DFT results

When Cu2ZnSnS4 [I-42m] is calculated with N12-SX, the theoretical widest gap in the density of states around EF is 1.219 eV and the theoretical occupied-unoccupied gap is 1.219 eV.
We ran HSE on FrMnF3 [Pm-3m] and found that its theoretical widest gap in the density of states around EF is 5.843 eV, its theoretical occupied-unoccupied gap is 5.843 eV and its largest single-site spin moment (m_max) is 4.523 Bohr magnetons.
We ran ωB97X on Cd substituting for Tl in Tl2ZrBr6 [C2/m] (1 in 8) and found that its theoretical occupied-unoccupied gap is 5.282 eV, its total magnetic moment per cell is 1 Bohr magnetons and its largest single-site spin moment (m_max) is 0.414 Bohr magnetons.
When the (110) surface plane of tetragonal Zr₂TiNbN₄ [P4mm] (film 11.1 angstroms in thickness) is calculated with r²SCAN, the surface energy γ is 1.35 J/m².
We ran GGA-PBEsol on copper incorporated on the vanadium sublattice in zircon-type LuVO₄ [I4₁/amd] (sublattice concentration 1/6) and found that its lattice parameter a is 6.982 Å, its unit-cell parameter c is 6.221 Å, its mean dopant–neighbour distance over the 4 closest atoms is 1.767 Å and its volumetric strain based on volume per atom is 0.041 %.
We ran GGA-PBEsol on a thin film exposing the (112̄0) face of BaRhTeO₆ (≈8-Å-thick layer with the outermost O substituted by S, indices in the ordered crystal's lattice basis) and found that its electronic density of states near the Fermi level (within about 0.2 eV) is 0.254 states/eV per atom, its spin polarization around the Fermi energy is 59.78 % and its largest single-site spin moment (m_max) is 0.153 Bohr magnetons.
We ran r²SCAN on nitrogen incorporated on the oxygen sublattice (2-fold site) in NaInGe₂O₆ pyroxene (sublattice concentration 1/24) and found that its theoretical widest gap in the density of states around EF is 1.878 eV and its theoretical occupied-unoccupied gap is 1.878 eV.
We ran HLE17 on the (110) surface of Pb3S2I2 [C2/m] (12.3 Å film) and found that its E_vac − E_CBM is 4.23 eV.
When a neutral titanium-on-lithium antisite defect in tetragonal Li₂BaTiO₄ [I4̄2m] (cell size N_atoms = 32) is calculated with PBEsol+U, the total magnetic moment per cell is 0.999 Bohr magnetons and the largest single-site spin moment (m_max) is 0.476 Bohr magnetons.
We ran r²SCAN on triclinic Al₄Ga₄SeSTe₁₀ [P1] and found that its average volume per atom is 30.8 Å3/atom.
We ran GGA-PBEsol on Cs4RuO4 [I4/m] (remark: not the ground state) and found that its largest single-site spin moment (m_max) is 1.048 Bohr magnetons.
When the (100) surface plane of orthorhombic In₄PAs₃ [Pmn2₁] (film 10.7 angstroms in thickness) is calculated with HISS, the E_vac − E_CBM is 3.92 eV.
When tetragonal FePtCu₂ [P4mm] is calculated with EAM (force field), the bulk elastic modulus is 131 GPa.
When Ni₂SiO₄ spinel is calculated with TASK, the largest single-site spin moment (m_max) is 1.724 Bohr magnetons. Experiment gives Ni2SiO4 (Pnma) an ordered moment of 2.03 μB (for Ni, 2 K, neutron powder diffraction).
We ran GGA-PBEsol on erbium incorporated on the niobium sublattice in wolframite-type ScNbO₄ [P2/c] (sublattice concentration 1/4) and found that its total magnetic moment per cell is 5 Bohr magnetons and its largest single-site spin moment (m_max) is 3.126 Bohr magnetons.
When orthorhombic BaSrIr₂ [Pmc2₁] is calculated with r²SCAN, the formation enthalpy is -0.32 eV/atom.
We ran vdW-DF on rhombohedral CdInPSe [R3m] and found that its CBM effective mass is 0.05 mₑ.
When the (100) surface of SrPtCuAs2 [P4/nmm] (6.5 Å film) is calculated with r²SCAN+SOC, the electronic density of states near the Fermi level (within about 0.2 eV) is 0.514 states/eV per atom.
We ran GGA-PBEsol on iron incorporated on the manganese sublattice (next to 4 Co and 4 Mn) in inverse Heusler Mn₂CoGa [F4̄3m] (sublattice concentration 1/16) (remark: doubtful) and found that its electronic density of states near the Fermi level (within about 0.4 eV) is 0.621 states/eV per atom, its spin polarization around the Fermi energy is 39.96 %, its total magnetic moment per cell is 17.05 Bohr magnetons and its largest single-site spin moment (m_max) is 2.569 Bohr magnetons.
We ran r²SCAN+SOC on gold incorporated on the molybdenum sublattice in A15 Mo₃Ir (sublattice concentration 1/24) (remark: doubtful: it includes the strain energy of another functional's geometry) and found that its substitution energy E_sub is 0.98 eV.
When the (100) surface plane of tetragonal In₄AlAs₅ [I4̄] (film 19.0 angstroms in thickness) is calculated with HSE, the theoretical min. direct gap is 1.441 eV.
We ran GGA-PBEsol on V2Cr2GaSe8 [Imm2] and found that its magnetic moment is 0.38 Bohr magnetons per atom.
When Zn2Cu2Sn3SiP8 [C2] is calculated with WC, the electronic density of states near the Fermi level (within about 0.4 eV) is 0.366 states/eV per atom.
We ran r²SCAN on Ti substituting for In (site 2 of 2) in monoclinic InVO4 [C2/m] (1 in 4) and found that its total magnetic moment per cell is 1 Bohr magnetons and its largest single-site spin moment (m_max) is 0.390 Bohr magnetons.
When orthorhombic Zr₂TeSe [Amm2] is calculated with HSE, the theoretical energy band gap is 0.00 eV.
We ran BEEF-vdW on a neutral Mg-on-Ge antisite (8-fold site) in BaMg4Ge3 [P4/mmm] (32-atom cell, from the pure elements) (remark: doubtful: it includes the strain energy of another functional's geometry) and found that its defect formation enthalpy ΔHf is 2.07 eV.
When rutile GeO2 [P42/mnm] is calculated with MGGAC, the median optical transition energy E_med is 12.15 eV.
We ran LAK on monoclinic Al₃GaS₄I₄ [Cm] and found that its CBM effective mass is 0.50 mₑ.
When a neutral molybdenum vacancy (next to 6 C) in hexagonal NbMo₃C₂N₂ [P6̄m2] (32-atom simulation cell, with respect to the elemental phases) is calculated with GGA-PBEsol, the defect formation enthalpy ΔHf is 6.48 eV.
We ran PBEsol+DMFT on the (101) surface of RhIn2 [I4/mcm] (6.4 Å film) and found that its largest lasting magnetic moment of any d shell in the paramagnetic regime is 0.060 Bohr magnetons, its highest instantaneous on-site magnetic moment of the d electrons is 1.145 Bohr magnetons and its ratio of the quasiparticle effective mass to the band mass is 1.063.
We ran r²SCAN on iron incorporated on the rhodium sublattice in cubic Laves phase LaRh₂ (sublattice concentration 1/16) (remark: doubtful) and found that its electronic density of states near the Fermi level (within about 0.4 eV) is 0.590 states/eV per atom.
When the (010) surface of Zr2CoS4 [Cm] (8.9 Å film) is calculated with GGA-PBEsol, the magnetic moment is 0.14 Bohr magnetons per atom.